Simulation summary

- hexagonal CsY₂TlTe₄ (P6̄m2): r2SCAN (remark: without LO-TO splitting) highest-frequency Γ mode without LO–TO splitting 191 cm^-1
- LuInF4 (C2/c): PBEsol volume per atom 18 Å³ per atom
- rhombohedral MgBiO₃ (R3̄), biaxially strained by +1% in the (101̄0) plane: r2SCAN wavenumber of the lowest-lying optical phonon at the Brillouin zone centre (negative if imaginary) 95.50 cm^-1
- monoclinic MgGaTlSe₂Te₂ (C2): LMBJ (remark: doubtful) hole eff. mass (directional harmonic avg.) 0.247 m0
- trigonal MgLaNi₂As₂ (P3̄m1): SCAN D(E) averaged from about 0.2 eV below to about 0.2 eV above EF 0.477 states/eV per atom
- orthorhombic ZrNbWPd (Immm), -2% uniaxial deformation along [010]: HSEsol D(E) averaged from about 0.2 eV below to about 0.2 eV above EF 0.545 states/eV per atom, elastic strain energy 3.731 meV atom⁻¹, applied uniaxial stress (σ > 0 for tension) -3.468 GPa
- tetragonal TiNbCN (P4/mmm): r2SCAN c13 147.3 GPa, c33 623.6 GPa, c44 173.5 GPa, Voigt-Reuss-Hill Poisson ratio ν_VRH 0.231, isotropic aggregate VP 9.232 km/s, speed of sound (shear waves, polycrystal) 5.463 km/s [experiment: TiNbCN (alloy, Fm-3m): Poisson's ratio = 0.22 (sound velocity)]
- orthorhombic Ti₂Ta (Cmcm): HSEsol+SOC (remark: doubtful: the k-mesh, or the interpolation on it, may be too coarse) D(E) averaged from about 0.2 eV below to about 0.2 eV above EF 0.835 states/eV per atom
- cubic MgYAuGa (F4̄3m): TM enthalpy of formation -0.6 eV atom⁻¹
- orthorhombic ZnSi (Pnma), in the MgSi lattice: r2SCAN D(E) averaged from about 0.4 eV below to about 0.4 eV above EF 0.259 states/eV per atom
- orthorhombic SiGeC₂ (Ama2): HISS volume per atom 14 Å³ per atom
- tetragonal LaBi₂O₄Br (P4/mmm), +0.8% uniaxial deformation along [100]: WC elastic strain energy 0.396 meV atom⁻¹, applied uniaxial stress (σ > 0 for tension) 0.913 GPa